DFT results

CrB-type CaSi in Cmcm (-3% uniaxial strain along [100]) was studied in BEEF-vdW, where its density of states within about 0.2 eV of the Fermi energy equals 0.441 states/eV per atom, its average Fermi velocity equals 3.918 10⁵ m/s, its intraband plasma frequency ω<sub>p</sub> (isotropic average) equals 3.016 eV, its directionally averaged resistivity–mean free path product equals 25.63 10⁻¹⁶ Ω m², its E<sub>strain</sub> equals 5.732 meV per atom and its uniaxial tensile stress (negative in compression) equals -2.514 GPa.
In4 N1 P3 in R3m, #160 was studied in rev-vdW-DF2, where its density of states within about 0.2 eV of the Fermi energy equals 0.065 states/eV per atom.
Within HSE06, Hf1 N1 Sc2 in Immm, #71 (-1.2% biaxial strain parallel to (001)) is found to have a density of states within about 0.2 eV of the Fermi energy of 0.480 states/eV per atom, an average Fermi velocity of 3.770 10⁵ m/s, an E<sub>strain</sub> of 5.166 meV per atom and a mean in-plane stress σ<sub>∥</sub> (positive = tensile) of -3.907 GPa.
Within HSE06, Cr3 N1 in P6<sub>3</sub>22, #182 is found to have a density of states within about 0.2 eV of the Fermi energy of 0.637 states/eV per atom.
C2 N2 Nb1 Ti3 in I4/mmm, #139 was studied in HISS, where its density of states within about 0.2 eV of the Fermi energy equals 0.249 states/eV per atom.
Within HSE06, In1 Ti2 in Cmcm, #63 (-0.75% biaxial strain parallel to (001)) is found to have a density of states within about 0.2 eV of the Fermi energy of 0.493 states/eV per atom, an E<sub>strain</sub> of 1.792 meV per atom and a mean in-plane stress σ<sub>∥</sub> (positive = tensile) of -2.172 GPa.
Within HSE12s, Mo1 N3 W2 in R32, #155 is found to have a density of states within about 0.2 eV of the Fermi energy of 0.429 states/eV per atom, an isotropic shear modulus μ (Hill approximation) of 205.1 GPa, a VRH-averaged elastic modulus E of 530.6 GPa, an elastic stiffness constant C<sub>11</sub> of 733.8 GPa, an elastic stiffness constant C<sub>12</sub> of 209.2 GPa and an elastic stiffness constant C<sub>13</sub> of 294.6 GPa.
Mn2AlB2 MAB phase in Cmmm (+1% biaxial strain in the (001) plane) was studied in HSEsol (remark: doubtful: the run may have ended in a false, metastable or unconverged electronic or spin state), where its density of states within about 0.2 eV of the Fermi energy equals 0.107 states/eV per atom, its spin polarization near E<sub>F</sub> equals 99.14 % and its highest spin moment of any atom equals 0.618 μB. Experimentally, unstrained Mn2AlB2 (Cmmm) has an ordered moment of 0.71 μB (for Mn, 1.6 K, neutron powder diffraction).
Within AM05, C54 TiSi<sub>2</sub> (-1.2% biaxial strain parallel to (001)) is found to have a density of states within about 0.2 eV of the Fermi energy of 0.364 states/eV per atom, an E<sub>strain</sub> of 4.674 meV per atom and a mean in-plane stress σ<sub>∥</sub> (positive = tensile) of -4.758 GPa.
Within r2SCAN, Au2 Ni1 Zn1 in P4/mmm, #123 is found to have a density of states within about 0.2 eV of the Fermi energy of 0.291 states/eV per atom, an average Fermi velocity of 5.442 10⁵ m/s, an intraband plasma frequency ω<sub>p</sub> (isotropic average) of 4.824 eV, an intraband plasma energy for polarisation parallel to the basal plane of 5.295 eV, an intraband plasma frequency ω<sub>p</sub> (E ∥ c) of 3.706 eV and a directionally averaged resistivity–mean free path product of 16.00 10⁻¹⁶ Ω m².
Al1 Mg2 Pd1 in P6<sub>3</sub>/mmc, #194 was studied in LDA, where its density of states within about 0.2 eV of the Fermi energy equals 0.322 states/eV per atom.
B3 V1 in R-3m, #166 was studied in PBEsol, where its density of states within about 0.2 eV of the Fermi energy equals 0.246 states/eV per atom, its isotropic shear modulus μ (Hill approximation) equals 180.8 GPa, its VRH-averaged elastic modulus E equals 436.3 GPa, its elastic stiffness constant C<sub>11</sub> equals 584.6 GPa, its elastic stiffness constant C<sub>12</sub> equals 123.7 GPa and its elastic stiffness constant C<sub>13</sub> equals 172.4 GPa.